{"compound": "zinc-blende GaBi", "space_group": "F-43m", "system": "(110) surface, 11.4 Å film", "method": "DFT-PBE", "mean NN distance [Å]": 2.779, "height difference between the highest and lowest nuclei in the film [Å]": 9.656, "minimum atomic pair distance r_min [Å]": 2.760}
{"compound": "Mg2Ir5CoB2", "space_group": "P4/mbm", "method": "DFT-PBEsol", "density of states N(E) averaged over approximately EF ± 0.4 eV [states/eV per atom]": 0.570, "spin polarisation in the vicinity of the Fermi level [%]": -26.57, "maximum atom-resolved spin moment [Bohr magnetons]": 1.836}
{"compound": "ordered GeS0.5Se0.5", "space_group": "Pmc2_1", "system": "two-dimensional structure, 4 layers thick", "experiment": "bulk GeS0.5Se0.5 (alloy, Pnma): band gap = 1.38 eV (polarised absorption and photoreflectance)", "method": "GLLB-SC", "calculated E_gap [eV]": 1.48}
{"compound": "ordered SnS0.5Se0.5", "space_group": "Pmn2_1", "system": "neutral point defect V(Se), 32-atom supercell, referenced to the pure elements", "method": "rVV10", "formation energy [eV]": 2.03}
{"compound": "(11-20) Na6SiTe surface", "space_group": "P-6m2", "system": "slab thickness = 13.3 Å", "method": "DFT (LDA)", "work function Φ [eV]": 2.96}
{"compound": "BiSbTe3", "space_group": "P1", "system": "neutral point defect V(Te) (site 9 of 9), 30-atom simulation cell", "method": "HSE06@PBE", "calculated max. energy gap near EF [eV]": 0.561, "calculated gap between the highest occupied and lowest unoccupied levels [eV]": 0.561}
{"compound": "orthorhombic IrSi", "experiment": "volume = 13.99 Å³/atom (diffraction)", "method": "PET-MAD-S 1.6 (machine-learned potential)", "mean atomic volume [Å^3/atom]": 14.4}
{"compound": "(10-10) wurtzite MgTe surface", "system": "slab thickness = 12.0 Å", "method": "PBE+D3", "electron affinity (EA) [eV]": 3.65}
{"compound": "ZnAl6", "space_group": "R-3m", "system": "point defect Si(Al) (site 1 of 3), 1/24 substitution", "method": "DFT-PBE", "lattice parameter a [Å]": 2.858, "lattice constant c [Å]": 48.19, "mean dopant-site bond length (CN = 12) [Å]": 2.829, "volume change per atom [%]": -0.422}
{"compound": "ordered Cd0.5Zn0.5O", "space_group": "P-4m2", "system": "neutral point defect V(Zn), 32-atom simulation cell", "method": "DFT-PBE", "mean radial shift ⟨Δr⟩ of the defect's first neighbours (negative if inward) [Å]": 0.404, "maximum change in position of a host atom [Å]": 0.406}
{"compound": "cubic BaTiO3", "space_group": "Pm-3m", "experiment": "band gap = 3.41 eV (thermal gap from high-temperature equilibrium conductivity (above 600 C), conductivity minimum vs PO2)", "method": "DFT-PBE", "calculated E_gap [eV]": 1.82}
{"compound": "(11-20) ordered ZnS0.75Se0.25 surface", "space_group": "P3m1", "system": "slab thickness = 7.7 Å", "method": "PET-OMat-S+D3(BJ) (machine-learned potential)", "surface energy σ [J/m^2]": 0.57}
{"compound": "HfZrTiN3", "space_group": "P3m1", "system": "point defect Nb(Ti), 1/4 substitution", "method": "rev-vdW-DF2", "density of states N(E) averaged over approximately EF ± 0.4 eV [states/eV per atom]": 0.342}
{"compound": "Hf2GeSiO8", "space_group": "C2", "system": "point defect In(Hf) (site 2 of 2), 1/4 substitution", "method": "DFT-PBE", "net magnetic moment of the simulation cell (spin only) [Bohr magnetons]": 1, "maximum atom-resolved spin moment [Bohr magnetons]": 0.079}
{"compound": "(11-20) MgCd3ZnTe5 surface", "space_group": "R3m", "system": "slab thickness = 4.5 Å", "method": "PBEsol+D3(BJ)", "electron affinity (EA) [eV]": 2.97}
{"compound": "SrCaTiSnO6", "space_group": "Pmmm", "method": "DFT-PBE", "remark": "doubtful", "hole effective mass (harmonic mean over directions) [m₀]": 1.141}
{"compound": "(110) tetragonal SiS2 surface", "space_group": "I-42d", "system": "slab thickness = 13.6 Å", "method": "DFT-PBEsol", "electron affinity (EA) [eV]": 4.35}
{"compound": "Ti3C2Si MAX phase", "system": "point defect N(C), 1/16 substitution", "method": "DFT-r2SCAN", "lattice parameter a [Å]": 3.061, "lattice constant c [Å]": 17.68, "mean dopant-site bond length (CN = 6) [Å]": 2.126, "volume change per atom [%]": -0.411}
{"compound": "(100) pyrite-type PdSe2 surface", "system": "slab thickness = 6.2 Å", "method": "DFT-PBEsol", "density of states N(E) averaged over approximately EF ± 0.2 eV [states/eV per atom]": 0.261}
{"compound": "YSc4InN6", "space_group": "Cm", "system": "point defect Ti(Sc) (site 3 of 4), 1/8 substitution", "method": "revTPSS", "remark": "doubtful: it includes the strain energy of another functional's geometry", "substitutional energy [eV]": 0.79}
{"compound": "GeBiInTe4", "system": "sheet, under +1% of biaxial strain in its plane", "method": "DFT-PBE", "lattice parameter a [Å]": 4.377, "thickness d from the bottommost to the topmost atom [Å]": 10.64}
{"compound": "NaLiPt4", "space_group": "F-43m", "system": "neutral Na vacancy, 24-atom cell", "method": "revPBE", "remark": "doubtful", "density of states N(E) averaged over approximately EF ± 0.4 eV [states/eV per atom]": 0.486}
{"compound": "diamond cubic Si", "space_group": "Fd-3m", "experiment": "volume = 20.02 Å³/atom (diffraction)", "method": "DFT-PBE", "mean atomic volume [Å^3/atom]": 20.4}
{"compound": "ordered Ge0.5Si0.5O2", "space_group": "C222_1", "system": "neutral point defect V(O) (site 1 of 2), 24-atom supercell, referenced to the pure elements", "method": "DFT-PBE", "remark": "doubtful: it includes the strain energy of another functional's geometry", "formation energy [eV]": 3.61}